{"formula": "ordered MoSi0.75Ge0.25", "sg": "C2/m", "xc": "DFT (LDA)", "remark": "doubtful: it includes the strain energy of another functional's geometry", "E_form [eV/atom]": -0.19}
{"formula": "Cd2ZnSeTe2", "sg": "Cmc21", "xc": "r2SCAN+D4", "remark": "doubtful: it includes the strain energy of another functional's geometry", "E_form [eV/atom]": -0.61}
{"formula": "ZrMoGe4", "sg": "Cmmm", "xc": "LAK", "E_form [eV/atom]": -0.08}
{"formula": "vacancy-ordered double perovskite cesium hexachloroplumbate(IV)", "sg": "Fm-3m", "xc": "DFT (LDA)", "E_form [eV/atom]": -1.58}
{"formula": "Rh3P3I5Cl", "sg": "P31m", "xc": "rVV10", "E_form [eV/atom]": -0.55}
{"formula": "SrCu2P", "sg": "I-4m2", "xc": "SCAN+rVV10", "remark": "doubtful: it includes the strain energy of another functional's geometry", "E_form [eV/atom]": -0.46}
{"formula": "In3NbS4", "sg": "I-43m", "xc": "PET-OMAD-S (machine-learned potential)", "E_form [eV/atom]": -0.51}
{"formula": "YAu2", "sg": "I4/mmm", "measured": "formation enthalpy -253.8 kJ/mol, or -0.8768 eV/atom (high-temperature direct synthesis calorimetry)", "xc": "DFT (LDA)", "E_form [eV/atom]": -0.90}
{"formula": "BaCd2", "sg": "Fd-3m", "xc": "DFT-PBEsol", "E_form [eV/atom]": -0.29}
{"formula": "SnSi3CGe3", "sg": "R3m", "xc": "r2SCAN+SOC", "E_form [eV/atom]": 0.19}
{"formula": "BaSrPdAg", "sg": "F-43m", "xc": "PET-OMat-S (machine-learned potential)", "E_form [eV/atom]": -0.39}
{"formula": "Ti2NbGe3", "sg": "P-6m2", "xc": "DFT-PBEsol", "E_form [eV/atom]": -0.44}
{"formula": "TiSiC2", "sg": "P63mc", "xc": "DFT (LDA)", "remark": "doubtful: it includes the strain energy of another functional's geometry", "E_form [eV/atom]": -0.08}
{"formula": "ordered La2Si1.5Ge0.5O7", "sg": "Pm", "xc": "r2SCAN+rVV10", "E_form [eV/atom]": -3.34}
{"formula": "AuCu3", "sg": "Pmmm", "measured": "AuCu3 (Pm-3m): formation enthalpy -29 kJ/mol (320 K)", "xc": "PET-OMat-S (machine-learned potential)", "E_form [eV/atom]": -0.03}
{"formula": "BaNb2O6", "sg": "P4/mmm", "xc": "rev-vdW-DF2", "remark": "doubtful: it includes the strain energy of another functional's geometry", "E_form [eV/atom]": -3.05}